PET-MAD-S 1.6 (machine-learned potential) gives ZrAuAl (F-43m, cubic) a Hill-averaged shear modulus G_H of 37.68 GPa, a Hill-averaged Young's modulus of 102.8 GPa, an elastic tensor component C11 of 167.6 GPa, an elastic tensor component C12 of 105.4 GPa, an elastic tensor component C44 of 42.85 GPa and a Hill-averaged Poisson ratio of 0.364. HSEsol predicts that AgMg₂AlTe₄ (I-42m, tetragonal) (P = 1.5 GPa) has a calculated band-gap energy of 2.8 eV. DFT-HSE06 gives CaAl₂S₄ (I422, tetragonal) a calculated E_g^dir of 4.827 eV. Experimentally, CaAl2S4 (Fddd) has a band gap of 4.63 eV (single crystal, 300 K, optical energy gap). DFT-PBEsol gives α-ZnP₂ (+3% biaxial strain parallel to (001)) (remark: doubtful) a static dielectric constant of 11. Experiment gives unstrained ZnP2 (P21/c) a static permittivity of 9.1 (along a). DFT (LDA) gives SnGeBi2Se5 (R3m) a calculated band-gap energy of 0.0 eV. PET-OMAD-S (machine-learned potential) gives PbZnCd₂Se₂Te₂ (Cm, monoclinic) a Hill-averaged shear modulus G_H of 13.02 GPa, a Hill-averaged Young's modulus of 34.75 GPa, a highest phonon frequency at q = 0 for the cell used in the calculation of 207.4 1/cm, a mixing enthalpy with respect to Cm PbCd₃Se₂Te₂ and Cm PbZn₃Se₂Te₂ of -8.277 meV per atom, a Hill-averaged Poisson ratio of 0.335 and a polycrystalline longitudinal sound velocity of 2.897 km/s. optPBE-vdW predicts that Zn₂Sn₂AsBiSb₂ (C2, monoclinic) has a calculated band-gap energy of 0.0 eV. SevenNet-0 (machine-learned potential) gives PbMoF₆ (R-3, rhombohedral) (remark: without LO-TO splitting) a top zone-centre optical mode of 551 1/cm.